Calculated properties

vdW-DF-C09 gives CH4 in I-43m, no. 217 (under 2 GPa) a computed smallest direct gap of 8.122 eV.
DFT (r2SCAN) gives GaAl2P2As in I-4m2 (+4.5% uniaxial strain along [110]) an average lateral strain of -1.322 %.
LAK predicts that AuCu2In in I-4m2, no. 119 (remark: doubtful: it includes the strain energy of another functional's geometry) has an E_form of -0.01 eV per atom.
DFT-PBEsol gives Al4BSb5 in Imm2, no. 44 an E_form of 0.05 eV per atom.
PET-OMAD-S (machine-learned potential) gives NaLaLiInCl6 in R3 an elastic stiffness coefficient c11 of 7.69 GPa, an elastic stiffness coefficient c12 of 29.33 GPa, an elastic stiffness coefficient c13 of 10.86 GPa, an elastic stiffness coefficient c33 of 22.43 GPa, an elastic stiffness coefficient c44 of -5.92 GPa and a Γ-point frequency of the computational cell's topmost phonon branch of 232.6 cm⁻¹.
DFT-PBEsol gives Ag4CuAu3Sb4 in I-42m, no. 121 a unit-cell edge length a of 6.091 Å, a c lattice constant of 12.98 Å, a D_calc of 10.85 g/cm3 and an average distance from each atom to its closest neighbor of 2.791 Å.
BEEF-vdW predicts that HgGaAsS in R3m, no. 160 has a lowest optical-branch frequency at the BZ center (negative for an imaginary mode) of 31.03 cm⁻¹.
DFT-PBEsol gives Ti4SiC2S in P-6m2, no. 187 (remark: without LO-TO splitting) an ω_max(Γ) of 637 cm⁻¹.
r2SCAN+rVV10 predicts that SrTiO3 in P2_1/m, no. 11 (remark: doubtful: it includes the strain energy of another functional's geometry) has an E_form of -3.41 eV per atom. Experiment gives SrTiO3 (Pm-3m) a formation enthalpy of -1671 kJ/mol, or -3.463 eV/atom (298 K, Kubaschewski's thermochemical tables).
rVV10 gives NbWO4 in P2/m a D_calc of 7.628 g/cm3, an average distance from each atom to its closest neighbor of 2.070 Å, a unit-cell edge length a of 5.029 Å, a unit-cell edge length b of 3.083 Å, a c lattice constant of 5.119 Å and a lattice angle β of the conventional cell of 110.9 deg.
DFT (r2SCAN) predicts that YHfInAl in P4mm, no. 99 has a D_calc of 7.713 g/cm3, an average distance from each atom to its closest neighbor of 3.047 Å, a unit-cell edge length a of 3.169 Å, a c lattice constant of 8.771 Å and a mean Hf-site bond distance (CN = 8) of 3.048 Å.
DFT (LDA) gives Zr4Ag3In in P4/mmm an E_form of -0.18 eV per atom.
PET-OMat-S (machine-learned potential) gives Mn2OsSi in Pmmm, no. 47 (at the lattice parameters of Mn2FeSi) a lowest optical-branch frequency at the BZ center (negative for an imaginary mode) of 124.4 cm⁻¹.
HISS gives SnSTe in R-3m (on the lattice of TiSTe) a computed energy gap of 0.00 eV.
PBEsol+U predicts that BaCaMo2O8 in I-4, no. 82 (remark: doubtful) has an effective mass of electrons of 2.19 m_e.
B3LYP predicts that Na2ZnSnS4 in I-42m, no. 121 has a G_VRH of 12.55 GPa, an E_Hill of 33.86 GPa, an elastic stiffness coefficient c11 of 47.04 GPa, an elastic stiffness coefficient c12 of 36.79 GPa, an elastic stiffness coefficient c13 of 26.53 GPa and an elastic stiffness coefficient c33 of 62.56 GPa.
PET-OMat-S (machine-learned potential) gives Hf2SnN in R3m an elastic stiffness coefficient c44 of 87.21 GPa, a Poisson's ratio (Voigt–Reuss–Hill average) of 0.282, a polycrystalline longitudinal elastic wave velocity vl of 4.586 km/s, an isotropic aggregate VS of 2.526 km/s and a θD^el of 327.3 K.
MS1 predicts that Ca3Cu2O5 in Immm has an atomic volume of 12.4 Å^3/atom.
DFT (r2SCAN) gives SrMgZnGa2 in I-4m2 a unit-cell edge length a of 4.399 Å, a c lattice constant of 11.32 Å, a D_calc of 4.804 g/cm3, an average distance from each atom to its closest neighbor of 2.765 Å, a minimum first-shell distance around Mg of 2.697 Å and a largest Mg–ligand distance in the first coordination shell of 2.697 Å.
HSE12 predicts that SrPd2SiAs in I4mm has an atomic volume of 18.8 Å^3/atom.
hybrid DFT (HSE06) gives Ba2RuAlO6 in Fm-3m, no. 225 (+3% shear deformation between [110] and [001]) (remark: not the ground state) a computed energy gap of 1.87 eV.
DFT-PBEsol gives tetragonal KNbO3 (under uniaxial strain of -4.5% in the [001] direction, other dimensions fixed) a strain energy per atom of 19.02 meV atom⁻¹.
r2SCAN+rVV10 predicts that beta-BeO has an atomic volume of 7.1 Å^3/atom. Measurements on BeO (P42/mnm) find a volume of 6.97 Å³/atom (diffraction).
r2SCAN+rVV10 predicts that RuNiSn4 in R-3m has an E_form of -0.14 eV per atom.